NaNpCO₅ in Pmn2₁, no. 31 / MACE-MPA-0 (machine-learned potential) / volume: 14.9 Å³ per atom; vs experiment: volume 14.16 Å³/atom (diffraction)